Simulation summary

1T-TaS2, isolated sheet, 1 layer
functional: PBE+D3(BJ)
theoretical VBM–CBM gap: 0.00 eV

Bi2Te3 [R-3m, no. 166], isolated sheet, 2 layers
functional: HSE06@PBE
theoretical VBM–CBM gap: 0.83 eV
experiment: Bi2Te3 (rhombohedral tetradymite, R-3m): band gap 0.14 eV (film, 10 layers, 300 K, ARPES)

CSi2 [P3m1, no. 156]
functional: GGA-PBEsol
theoretical VBM–CBM gap: 0.00 eV

alpha-Ti2O3(0001) slab, 4.7 Å film
functional: r²SCAN
theoretical VBM–CBM gap: 0.00 eV
experiment: bulk Ti2O3 (corundum, R-3c): band gap 0.1 eV (earlier experiment)

MoWS4 [Cm, no. 8]
functional: HSE06@PBE
theoretical VBM–CBM gap: 1.31 eV
experiment: MoWS4 (alloy, P63/mmc): band gap 1.4 eV (photoluminescence at ambient conditions)

2H-WTe2 [P6_3/mmc, no. 194], isolated sheet, 3 layers
functional: rVV10
theoretical VBM–CBM gap: 0.87 eV
experiment: WTe2 (6-layer polytype, Pmn21): band gap 0.03 eV (film, doped, 2 layers, 10 K, ARPES)

MgBaGe(100) slab [P4/nmm, no. 129], 4.6 Å film
functional: GGA-PBEsol
theoretical VBM–CBM gap: 0.25 eV

InRbS2(110) slab [I-42d, no. 122], 10.4 Å film
functional: HSE06@PBE
theoretical VBM–CBM gap: 3.12 eV

TiSiGe [F222], (110) surface, 4.2 Å film
functional: GGA-PBEsol
theoretical VBM–CBM gap: 0.00 eV

Ag3Au, (111)-oriented slab, about 10 Å thick, with In for the outermost Ag
functional: LDA
theoretical VBM–CBM gap: 0.00 eV

theta-Al2O3
functional: HSE06@PBE
theoretical VBM–CBM gap: 6.72 eV
experiment: band gap 7.4 eV (θ)

rock-salt PbSe(001) slab [Fm-3m, no. 225], 12.2 Å film
functional: GGA-PBEsol
theoretical VBM–CBM gap: 0.84 eV
experiment: bulk PbSe (Fm-3m): band gap 0.26 eV (295 K, optical absorption edge)

Ni3Sn4 [C2/m], (110) surface, 11.4 Å film
functional: r²SCAN
theoretical VBM–CBM gap: 0.00 eV
experiment: bulk Ni3Sn4 (C2/m): band gap 0 eV (metallic, no gap)

W2MoS6 [Cm]
functional: optB88-vdW
theoretical VBM–CBM gap: 0.96 eV

tetradymite-type Bi2Te2Se, isolated sheet, 1 layer
functional: PBE+D3(BJ)
theoretical VBM–CBM gap: 0.91 eV
experiment: bulk Bi2Te2Se (R-3m): band gap 0.3 eV

R-Nb2O5(110) slab [C2/m, no. 12], 11.0 Å film
functional: r²SCAN
theoretical VBM–CBM gap: 2.77 eV
experiment: bulk Nb2O5 (amorphous): band gap 3.4 eV

hexagonal ZnS(10-10) slab, 13.3 Å film
functional: PBE0@PBE
theoretical VBM–CBM gap: 4.05 eV
experiment: bulk ZnS (2H, P63mc): band gap 3.91 eV (2 K, gap at Gamma)

3R-MoSSe [R3m, no. 160]
functional: PBE+D2
theoretical VBM–CBM gap: 0.67 eV
experiment: MoSSe (Janus 1H monolayer, P3m1): optical gap 1.75 eV (monolayer, 77 K, photoluminescence)

Ga3PAs2 [Imm2, no. 44]
functional: GGA-PBEsol
theoretical VBM–CBM gap: 0.84 eV

TiZrLaNaO6 [P2/m, no. 10]
functional: r²SCAN
theoretical VBM–CBM gap: 2.45 eV

AlB2P2As(010) slab [Imm2, no. 44], 5.2 Å film
functional: GGA-PBEsol
theoretical VBM–CBM gap: 0.00 eV

SiGeO4(110) slab [I4_1md, no. 109], 6.5 Å film
functional: GGA-PBE
theoretical VBM–CBM gap: 3.01 eV

Sn2Au(100) slab [Pbca, no. 61], 6.9 Å film
functional: GGA-PBE
theoretical VBM–CBM gap: 0.00 eV
experiment: bulk Sn2Au (Pbca): band gap 0 eV (a metal, no gap)

LiRbS(100) slab [P4/nmm, no. 129], 10.9 Å film
functional: HSE06@PBE
theoretical VBM–CBM gap: 3.19 eV